DFT results

[DFT (PBEsol)] PrPtPdIn (space group P6₃mc, no. 186): volume = 20.4 Å^3/atom
[HSE06 hybrid DFT] HfNbCoSi2 (space group C2/m), -1.5% biaxial strain in the (010) plane: volume = 14.4 Å^3/atom
[DFT (PBEsol)] C40 MoSi₂, -0.5% uniaxial strain parallel to [112̄0]: volume = 13.2 Å^3/atom [lab value: unstrained MoSi2 (I4/mmm): volume = 13.42 Å³/atom (diffraction)]
[DFT (PBEsol)] Ba2Si3O8 (space group P21), +0.75% biaxial strain in the (001) plane: volume = 15.6 Å^3/atom [lab value: unstrained Ba2Si3O8 (P21): volume = 15.67 Å³/atom (diffraction)]
[PET-OMat-S (machine-learned potential)] TiNi (space group P4/nmm, no. 129): volume = 13.6 Å^3/atom [lab value: TiNi (P21/m): volume = 13.69 Å³/atom (diffraction)]
[MACE-MPA-0 (machine-learned potential)] MgCrGaO₄ (space group Imma, no. 74) (remark: not the ground state): volume = 10.5 Å^3/atom
[DFT (PBEsol)] MgY₂Se₄ (space group Fmm2, no. 42) (remark: doubtful: a label or description may not fit the structure that was computed): volume = 25.3 Å^3/atom
[EAM (force field)] chi-WCo₃, -0.8% (101̄0) biaxial strain: volume = 12.4 Å^3/atom [lab value: unstrained WCo3 (P63/mmc): volume = 11.69 Å³/atom (diffraction)]
[vdW-DF2] ZrW₂S₈ (space group P3̄m1, no. 164): volume = 28.4 Å^3/atom
[SevenNet-0 (machine-learned potential)] Sc₂Ni₂Zn (space group Immm, no. 71), external pressure of 2 GPa: volume = 15.8 Å^3/atom
[PET-OMat-S (machine-learned potential)] PuRu₂Si₂ (space group Fmmm, no. 69) (remark: not the ground state): volume = 16.9 Å^3/atom
[HSE06 hybrid DFT] Mg2CdZnS4 (space group P3m1), P3m1 order with 10% unlike pairs: volume = 22.6 Å^3/atom
[DFT (PBEsol)] FeCo4Zn5 (space group P4/mmm) (remark: doubtful: it relaxed to a cell whose proportions differ from the given one's by over 8%): volume = 11.7 Å^3/atom
[DFT (PBEsol)] Ir₃Ni₃Cu (space group Cm, no. 8): volume = 12.3 Å^3/atom
[PET-OMat-S+D3(BJ) (machine-learned potential)] PbBr4 (space group C2/c), at 8 GPa: volume = 25.8 Å^3/atom
[r2SCAN meta-GGA] beta-USi₂ (space group P6/mmm, no. 191), +1% (101̄0) biaxial strain: volume = 18.2 Å^3/atom [lab value: unstrained USi2 (P6/mmm): volume = 20.08 Å³/atom (diffraction)]